DFT results

We ran DFT-r2SCAN on a Pb substitutional on Si (site 5 of 5) in monoclinic ordered Si0.5Ge0.1Sn0.4 (space group C2) (1 in 15) and found that its lattice parameter a is 5.963 Å, its b-axis lattice constant is 29.91 Å, its c is 4.219 Å, its average bond length at the dopant site (4 nearest neighbors) is 2.754 Å and its relative change in volume per atom is 2.388 %.
We ran r2SCAN+D3(BJ) on an I substitutional on Te (next to 3 W) in orthorhombic MoWSe2Te2 (space group Pmm2) (1 in 8) and found that its lattice parameter a is 3.414 Å, its b-axis lattice constant is 13.64 Å, its c is 5.930 Å, its average bond length at the dopant site (3 nearest neighbors) is 2.757 Å and its relative change in volume per atom is -0.169 %.
When ScTiSi (space group P4/nmm) is calculated with DFT-r2SCAN, the lattice parameter a is 3.888 Å, the c is 7.212 Å, the ρ is 3.683 g/cc, the mean nearest-neighbour distance is 2.731 Å and the shortest interatomic distance d_min is 2.686 Å.
When Rb2MnSe2 (space group Ibam) is calculated with DFT-HSE06 (remark: not the ground state), the lattice parameter a is 7.369 Å, the b-axis lattice constant is 13.80 Å and the c is 6.702 Å. Measurements on it find a = 7.352, b = 13.711, c = 6.574 Å (diffraction, on the paper's own axes).